First-principles data

According to GGA-PBEsol, tetragonal RuZrSr₂O₆ (space group #123) (-1.5% axial strain along [001] at fixed cross-section) (remark: doubtful) has a total magnetic moment per atom of 0.03 μ_B/atom.
According to GGA-PBEsol, Cd3B2Ge3C2 (space group P-6m2) (at 6 GPa) has a cell volume per atom of 14.5 A^3/atom.
At the GGA-PBE level, delta-tungsten mononitride ((0001) in-plane biaxial strain of +1%) shows a strain perpendicular to the (0001) plane of -0.790 %.
When InP (P63mc) is measured, the band gap is 1.42 eV (nanostructure, 300 K, photoluminescence). According to HSE06 hybrid DFT, wurtzite indium phosphide has a calculated band gap of 1.29 eV.
According to rSCAN, CrMoC2 (space group R-3m) (-1% biaxial strain in the (0001) plane) has a total magnetic moment per atom of 0.49 μ_B/atom.
When ZrO2 (tetragonal, P42/nmc) is measured, the smallest direct gap is 5.87 eV (film, nanostructure, 5 nm layers in Al2O3 nanolaminate, Al2O3 absorption subtracted, optical transmission and reflection). According to HSE06 hybrid DFT, t-zirconium dioxide (1.5 GPa) has a calculated minimum direct energy gap of 5.817 eV.
At the GGA-PBE level, trigonal SiGe₅ (space group #156) shows an E_form of 0.01 eV/atom.
At the PET-OMat-S+D3(BJ) (machine-learned potential) level, trigonal Te (space group P3121) (-1.5% uniaxial strain along [1-100]) shows a lowest zone-centre optic mode frequency (negative when imaginary) of 81.19 cm^-1.
According to GGA-PBE, monoclinic In₂Sc₅N₇ (space group #12) (C2/m ordered phase, 33% dissimilar pairs) has a cell volume per atom of 11.9 A^3/atom.
At the GGA-PBEsol level, a two-dimensional (2D) nanosheet of Sn₃Se₅S (strained +2% along both in-plane axes) shows a calculated minimum direct energy gap of 1.167 eV.
At the DFT-LDA level, monoclinic GaIn₂Se₃ (space group #12) ((001) in-plane biaxial strain of -3%) shows a cell volume per atom of 24.6 A^3/atom.
At the r2SCAN meta-GGA level, DyYV2O8 (space group I-4) (on the lattice of YInV2O8) shows a total magnetic moment per atom of 0.42 μ_B/atom.
At the r2SCAN meta-GGA level, CaAg (space group Cmcm) (+0.5% biaxial strain in the (001) plane) shows a distance from silver to the furthest atom in its first coordination sphere of 3.242 Å and a strain perpendicular to the (001) plane of -0.416 %.
In the lab, CuScO2 (R-3m) shows a volume of 12.75 Å³/atom (diffraction). According to GGA-PBE, delafossite CuScO2 (space group R-3m) has a cell volume per atom of 13.1 A^3/atom.
According to GGA-PBE, a two-dimensional (2D) nanosheet of ordered W₀.₅Mo₀.₅O₃ has a conduction-band effective mass of 0.54 m0.
Measurements on AgGaTe2 (I-42d) find a band gap of 1.32 eV (chalcopyrite, direct). According to mBJ, tetragonal silver gallium telluride (space group #122) has a calculated band gap of 1.17 eV.